Formula; Symmetry; Case; Method; Remark; Result; lab value
tetragonal NbIrCo2; P4/mmm, #123; -; DFT-PBE; without LO-TO splitting; highest phonon wavenumber at q = 0 (without LO–TO splitting) 230 1/cm; -
C15 HfW2; Fd-3m, #227; under uniaxial strain of +1% in the [111] direction; DFT-PBEsol; -; "unit cell dimension a 7.552 Å; crystallographic density Dx 16.85 g/cc; ⟨dNN⟩ 2.816 Å; minimum first-shell coordination distance d_min of Hf 3.119 Å; distance from hafnium to the furthest atom in its first coordination sphere 3.297 Å; average Poisson strain -0.294 %"; "unstrained HfW2 (Fd-3m): a = 7.591 Å (diffraction); unstrained HfW2 (Fd-3m): density = 16.8 g/cm³ (approximate)"
indium(II) telluride-II; -; -; PW91; -; "DOS near EF (about ±0.2 eV) 0.457 states/eV per atom; average Fermi velocity 10.09 10⁵ m/s"; -
tetragonal ScCu2; I4/mmm, #139; -; DFT-PBEsol; -; "DOS near EF (about ±0.2 eV) 0.381 states/eV per atom; average Fermi velocity 5.037 10⁵ m/s; isotropically averaged Drude plasma energy 4.674 eV; basal-plane Drude plasma energy ħω_p 4.914 eV; Drude ħω_p (c-axis component) 4.152 eV; direction-averaged resistivity scaling figure of merit (ρ0λ) 13.30 10⁻¹⁶ Ω m²"; -
GaAlP2; P-4m2; -; LDA+SOC; -; hole eff. mass (directional harmonic avg.) 0.274 m0; -
LuS; Fm-3m; on the lattice of LaS; DFT (r2SCAN); -; Debye temperature from elastic constants 104.3 K; -
InGaNSb; R3m; -; MACE-MPA-0 (machine-learned potential); -; "Voigt–Reuss–Hill shear modulus 20.58 GPa; aggregate Young's modulus Y (VRH) 54.89 GPa; second-order elastic constant C11 79.56 GPa; second-order elastic constant C12 39.21 GPa; second-order elastic constant C13 39.69 GPa; second-order elastic constant C33 103.0 GPa"; -
D022 NbGa3; -; -0.75% equibiaxial strain in (001); DFT-PBE; -; "DOS near EF (about ±0.2 eV) 0.167 states/eV per atom; average Fermi velocity 3.448 10⁵ m/s; strain energy per atom 1.773 meV/atom; average in-plane stress (tensile positive) -2.388 GPa"; -
monoclinic GaAl2NSb2; Cm, #8; -; PET-MAD-S 1.6 (machine-learned potential); -; heat of formation -0.28 eV/atom; -
AgAlO2; P63/mmc; at 2 GPa; HSE06@PBE; -; calculated smallest direct gap 4.214 eV; -
zinc-blende cadmium(II) selenide; F-43m, #216; +0.8% equibiaxial strain in (111); rSCAN; -; calculated smallest direct gap 0.963 eV; unstrained CdSe (sphalerite, F-43m): band gap = 1.7 eV (300 K, direct)
GaBP2; P3m1; -; DFT (r2SCAN); -; average volume per atom 16.0 Å³/atom; -
cubic Hg4Te3Se; P-43m, #215; -; DFT-PBEsol; -; "transverse acoustic velocity vT in polycrystalline form 1.312 km s⁻¹; Debye temperature from elastic constants 136.8 K"; -
tetragonal NiAgIr2; P4/mmm, #123; -; DFT (r2SCAN); -; lowest q = 0 optical phonon frequency ν_opt (minus sign if imaginary) 101.9 1/cm; -
cubic Nb4Fe4SbAs3; P-43m, #215; -; DFT-PBEsol; -; "crystallographic density Dx 8.434 g/cc; ⟨dNN⟩ 2.456 Å; unit cell dimension a 5.702 Å; average distance between Sb and its 4 nearest neighbours 2.509 Å; average distance between As and its 4 nearest neighbours 2.456 Å"; -
cubic aluminium (Al); Fm-3m, #225; under uniaxial strain of -0.5% in the [110] direction; DFT (r2SCAN); -; electron-phonon resistivity at 300 K 2.1 μΩ-cm; unstrained Al (fcc, Fm-3m): resistivity = 2.7 μΩ cm (bulk)